{"compound": "β-tin(IV) nitride", "method": "DFT-PBEsol", "elastic stiffness constant C44 [GPa]": 33.73}
{"compound": "CoCu", "space_group": "R-3m, #166", "method": "MACE-MPA-0 (machine-learned potential)", "elastic stiffness constant C44 [GPa]": 61.85, "Poisson's ratio (Hill)": 0.308, "longitudinal sound speed in the polycrystalline material [km/s]": 5.592, "polycrystalline transverse sound velocity [km/s]": 2.944, "θD^el [K]": 434.9}
{"compound": "CrTaN2", "space_group": "P4/mmm, #123", "method": "SevenNet-0 (machine-learned potential)", "elastic stiffness constant C44 [GPa]": 23.55, "Poisson's ratio (Hill)": 0.431}
{"compound": "In3P2Sb", "space_group": "P3m1, #156", "method": "revPBE+D3(BJ)", "remark": "doubtful", "elastic stiffness constant C44 [GPa]": 21.47, "Poisson's ratio (Hill)": 0.326, "Vickers hardness (empirical model) [GPa]": 3.321, "longitudinal sound speed in the polycrystalline material [km/s]": 4.080, "polycrystalline transverse sound velocity [km/s]": 2.072, "θD^el [K]": 226.3}
{"compound": "Zn5SSe2Te2", "space_group": "R3m, #160", "method": "Stillinger-Weber (force field)", "elastic stiffness constant C44 [GPa]": 29.04}
{"compound": "Sc2PI3", "space_group": "P4/mmm, #123", "method": "MACE-MPA-0 (machine-learned potential)", "elastic stiffness constant C44 [GPa]": 16.09, "Poisson's ratio (Hill)": 0.243, "longitudinal sound speed in the polycrystalline material [km/s]": 3.993, "polycrystalline transverse sound velocity [km/s]": 2.326, "θD^el [K]": 246.0}
{"compound": "Li2BiNbO6", "space_group": "R3, #146", "method": "CHGNet 0.3.0 (machine-learned potential)", "elastic stiffness constant C44 [GPa]": 63.34, "Poisson's ratio (Hill)": 0.264, "longitudinal sound speed in the polycrystalline material [km/s]": 5.322, "polycrystalline transverse sound velocity [km/s]": 3.014, "θD^el [K]": 440.1}
{"compound": "Ba5Cl2Br8", "space_group": "P4/n", "method": "PET-OMAD-S (machine-learned potential)", "elastic stiffness constant C44 [GPa]": 10.76, "Poisson's ratio (Hill)": 0.311, "longitudinal sound speed in the polycrystalline material [km/s]": 2.880, "polycrystalline transverse sound velocity [km/s]": 1.510, "θD^el [K]": 155.1}
{"compound": "IrCu3", "space_group": "R-3m, #166", "method": "SevenNet-0 (machine-learned potential)", "elastic stiffness constant C44 [GPa]": 30.57, "Poisson's ratio (Hill)": 0.380, "longitudinal sound speed in the polycrystalline material [km/s]": 4.312, "polycrystalline transverse sound velocity [km/s]": 1.899, "θD^el [K]": 271.8}
{"compound": "AuAg2Sb", "space_group": "P3m1", "method": "PET-OMat-S (machine-learned potential)", "elastic stiffness constant C44 [GPa]": 5.30, "Poisson's ratio (Hill)": 0.467, "longitudinal sound speed in the polycrystalline material [km/s]": 2.838, "polycrystalline transverse sound velocity [km/s]": 0.711, "θD^el [K]": 88.49}
{"compound": "RbLiO", "space_group": "P63/mmc", "method": "MACE-MPA-0 (machine-learned potential)", "elastic stiffness constant C44 [GPa]": 24.00, "Poisson's ratio (Hill)": 0.240, "longitudinal sound speed in the polycrystalline material [km/s]": 4.784, "polycrystalline transverse sound velocity [km/s]": 2.799, "θD^el [K]": 367.6}
{"compound": "BAlAsBi", "space_group": "P3m1, #156", "method": "SevenNet-l3i5 (machine-learned potential)", "elastic stiffness constant C44 [GPa]": 20.98, "Poisson's ratio (Hill)": 0.277, "longitudinal sound speed in the polycrystalline material [km/s]": 3.852, "polycrystalline transverse sound velocity [km/s]": 2.139, "θD^el [K]": 250.5}
{"compound": "WMoCo6", "space_group": "P-6m2, #187", "method": "PET-OMat-S (machine-learned potential)", "elastic stiffness constant C44 [GPa]": 115.3}
{"compound": "AuCu5I6", "space_group": "P3m1, #156", "method": "MACE-MPA-0 (machine-learned potential)", "elastic stiffness constant C44 [GPa]": 10.15}
{"compound": "MgZnSSe", "space_group": "P3m1, #156", "method": "PET-MAD-S 1.6 (machine-learned potential)", "elastic stiffness constant C44 [GPa]": 19.99, "Poisson's ratio (Hill)": 0.321, "longitudinal sound speed in the polycrystalline material [km/s]": 5.005, "polycrystalline transverse sound velocity [km/s]": 2.570, "θD^el [K]": 302.4}
{"compound": "Hf3Zr3WN7", "space_group": "I4mm", "method": "PET-OMAD-S (machine-learned potential)", "elastic stiffness constant C44 [GPa]": 82.53, "Poisson's ratio (Hill)": 0.290, "longitudinal sound speed in the polycrystalline material [km/s]": 6.139, "polycrystalline transverse sound velocity [km/s]": 3.338, "θD^el [K]": 493.5}
{"compound": "MgCd2ZnS4", "space_group": "P3m1, #156", "method": "PET-MAD-S 1.6 (machine-learned potential)", "elastic stiffness constant C44 [GPa]": 16.61, "Poisson's ratio (Hill)": 0.356, "longitudinal sound speed in the polycrystalline material [km/s]": 4.706, "polycrystalline transverse sound velocity [km/s]": 2.223, "θD^el [K]": 261.1}
{"compound": "V2WP3", "space_group": "P-62c, #190", "method": "PET-OMAD-S (machine-learned potential)", "elastic stiffness constant C44 [GPa]": 207.7, "Poisson's ratio (Hill)": 0.230, "longitudinal sound speed in the polycrystalline material [km/s]": 6.925, "polycrystalline transverse sound velocity [km/s]": 4.101, "θD^el [K]": 569.9}
{"compound": "Fe3Au", "space_group": "Pm-3m, #221", "method": "DFT-PBEsol", "elastic stiffness constant C44 [GPa]": 122.0, "maximum site-projected spin moment [Bohr magnetons]": 2.533, "Poisson's ratio (Hill)": 0.326, "longitudinal sound speed in the polycrystalline material [km/s]": 5.092, "polycrystalline transverse sound velocity [km/s]": 2.586, "θD^el [K]": 369.9}
{"compound": "ScBiO2Te", "space_group": "I4mm", "method": "MACE-MPA-0+D3(BJ) (machine-learned potential)", "elastic stiffness constant C44 [GPa]": 22.65, "Poisson's ratio (Hill)": 0.323, "longitudinal sound speed in the polycrystalline material [km/s]": 4.296, "polycrystalline transverse sound velocity [km/s]": 2.198, "θD^el [K]": 280.1}
{"compound": "HgZnSSe", "space_group": "P4/mmm", "method": "PET-OMat-S (machine-learned potential)", "elastic stiffness constant C44 [GPa]": 25.98, "Poisson's ratio (Hill)": 0.309, "longitudinal sound speed in the polycrystalline material [km/s]": 3.609, "polycrystalline transverse sound velocity [km/s]": 1.899, "θD^el [K]": 230.0}
{"compound": "Sr4As2O", "space_group": "I4/mmm, #139", "method": "MACE-MPA-0 (machine-learned potential)", "elastic stiffness constant C44 [GPa]": 22.93, "Poisson's ratio (Hill)": 0.251, "longitudinal sound speed in the polycrystalline material [km/s]": 4.442, "polycrystalline transverse sound velocity [km/s]": 2.560, "θD^el [K]": 279.1}
{"compound": "NiGaAs", "space_group": "F-43m", "method": "DFT-PBE", "elastic stiffness constant C44 [GPa]": 33.92, "Poisson's ratio (Hill)": 0.368, "longitudinal sound speed in the polycrystalline material [km/s]": 4.568, "polycrystalline transverse sound velocity [km/s]": 2.087, "θD^el [K]": 277.6}
{"compound": "Al4PAs3", "space_group": "I-42m", "method": "GFN1-xTB (tight binding)", "elastic stiffness constant C44 [GPa]": 41.78}
{"compound": "InGa2As3", "space_group": "P3m1", "method": "PET-MAD-S 1.6 (machine-learned potential)", "elastic stiffness constant C44 [GPa]": 30.52, "Poisson's ratio (Hill)": 0.260, "Vickers hardness (empirical model) [GPa]": 5.112, "longitudinal sound speed in the polycrystalline material [km/s]": 4.410, "polycrystalline transverse sound velocity [km/s]": 2.512, "θD^el [K]": 285.4}
{"compound": "InGa3Te4", "space_group": "P3m1, #156", "method": "PET-OMat-S+D3(BJ) (machine-learned potential)", "elastic stiffness constant C44 [GPa]": 11.35, "Poisson's ratio (Hill)": 0.253}
{"compound": "Cd6S4TeSe", "space_group": "R3, #146", "method": "MACE-MPA-0 (machine-learned potential)", "elastic stiffness constant C44 [GPa]": 12.15}
{"compound": "wurtzite indium(III) nitride", "method": "DFT-PBE", "elastic stiffness constant C44 [GPa]": 46.78, "Poisson's ratio (Hill)": 0.309, "Vickers hardness (empirical model) [GPa]": 7.998, "longitudinal sound speed in the polycrystalline material [km/s]": 5.374, "polycrystalline transverse sound velocity [km/s]": 2.823, "θD^el [K]": 372.3, "experimental value": "Vickers hardness 11.2 GPa, Debye temperature 660 K (calorimetric, fit over narrow temperature range, heat capacity Debye fit); InN (P63mc): C44 55 GPa (film, grazing-incidence inelastic x-ray scattering)"}
{"compound": "rock-salt niobium monocarbide", "space_group": "Fm-3m, #225", "method": "DFT-PBE", "elastic stiffness constant C44 [GPa]": 176.7, "Poisson's ratio (Hill)": 0.216, "longitudinal sound speed in the polycrystalline material [km/s]": 8.690, "polycrystalline transverse sound velocity [km/s]": 5.227, "θD^el [K]": 768.7, "experimental value": "C44 150 GPa (rock salt, single crystal), Poisson's ratio 0.229, Debye temperature 740 K (NaCl type, from elastic constants)"}
{"compound": "Mg2SnGeO6", "space_group": "R3, #146", "method": "SevenNet-0 (machine-learned potential)", "elastic stiffness constant C44 [GPa]": 60.04, "Poisson's ratio (Hill)": 0.293, "longitudinal sound speed in the polycrystalline material [km/s]": 6.914, "polycrystalline transverse sound velocity [km/s]": 3.741, "θD^el [K]": 560.6}
{"compound": "LuTaS4", "space_group": "P-4m2, #115", "method": "SevenNet-0 (machine-learned potential)", "elastic stiffness constant C44 [GPa]": 14.98}
{"compound": "Ge4C", "space_group": "I-4m2", "method": "GFN1-xTB (tight binding)", "elastic stiffness constant C44 [GPa]": 44.69, "Poisson's ratio (Hill)": 0.294, "Vickers hardness (empirical model) [GPa]": 6.559, "longitudinal sound speed in the polycrystalline material [km/s]": 5.343, "polycrystalline transverse sound velocity [km/s]": 2.884, "θD^el [K]": 357.7}